{"formula": "YZnPO", "sg": "R-3m", "xc": "r²SCAN", "electronic permittivity by r2SCAN": 7.64}
{"formula": "CoBe2", "sg": "I4/mmm", "xc": "r²SCAN", "bulk modulus [GPa]": 179, "shear modulus [GPa]": 125, "Young's modulus [GPa]": 304}
{"formula": "Tb4O3Cl6", "sg": "P-31m", "xc": "r²SCAN+rVV10", "remark": "4f moments left out", "net moment [μB per atom]": 0.0}
{"formula": "Ru5B7", "sg": "P-6m2", "xc": "r²SCAN", "energy of formation [eV per atom]": -0.4}
{"formula": "lead monoselenide", "sg": "Cmcm", "xc": "r²SCAN", "density [g/cm³]": 8.08, "energy above competing phases [meV/atom]": 37, "cohesive energy [eV/atom]": 3.31, "observed": "PbSe (Fm-3m): cohesive energy 523 kJ/mol (heats of formation); PbSe (rock salt, Fm-3m): density 8.26 g/cm³"}
{"formula": "ordered Li2Ge0.5Si0.5", "sg": "Amm2", "xc": "r²SCAN", "spin polarisation of the current, negative for the minority spin [%]": 0.0, "ratio of the highest to the middle plasma frequency": 2.1}
{"formula": "BaPd2H4", "sg": "I4/mmm", "xc": "PBEsol", "energy of formation [eV per atom]": -0.3}
{"formula": "TlScSe2", "sg": "R-3m", "xc": "r²SCAN+rVV10", "lowest optical vibration at Γ [cm⁻¹]": 48, "highest vibration at Γ, with the longitudinal shift [cm⁻¹]": 296}
{"formula": "B2 potassium fluoride", "xc": "r²SCAN+rVV10", "volume [Å³ per atom]": 16, "observed": "KF (Fm-3m): volume 19.11 Å³/atom (diffraction)"}
{"formula": "CuInSi2As4", "sg": "I-4", "xc": "an optimally tuned hybrid with spin-orbit coupling", "theoretical band gap [eV]": 1.2}
{"formula": "ZnSc2S4", "sg": "Fd-3m", "xc": "HSE06", "energy of formation [eV per atom]": -1.8}
{"formula": "NbP3O10", "sg": "P1", "xc": "r²SCAN", "density [g/cm³]": 2.60, "energy above competing phases [meV/atom]": 77, "cohesive energy [eV/atom]": 5.55}
{"formula": "RbK2Se3", "sg": "Amm2", "xc": "an independent-particle absorption spectrum (r²SCAN+rVV10, shifted to HSE06's gap)", "electronic permittivity by independent particles": 3.59, "long-wave birefringence by independent particles": 0.367, "long-wave refractive index by independent particles": 1.90, "theoretical height of the onset of absorption above the band gap [eV]": 2.22}
{"formula": "L21 Ru2MnGa", "xc": "r²SCAN", "spin polarisation of the current, negative for the minority spin [%]": 0.0, "lowest plasma frequency of any direction [eV]": 2.99, "highest plasma frequency of any direction [eV]": 2.99, "resistivity times mean free path [10⁻¹⁶ Ω m²]": 18.6, "resistivity times mean free path, along the best axis [10⁻¹⁶ Ω m²]": 18.6, "resistivity times mean free path, along the worst axis [10⁻¹⁶ Ω m²]": 18.6}
{"formula": "Nd2CoAlO6", "sg": "R-3", "xc": "r²SCAN+U", "shear modulus [GPa]": 115, "Young's modulus [GPa]": 290}
{"formula": "SnF2", "sg": "P4/nmm", "xc": "r²SCAN", "theoretical band gap [eV]": 3.1}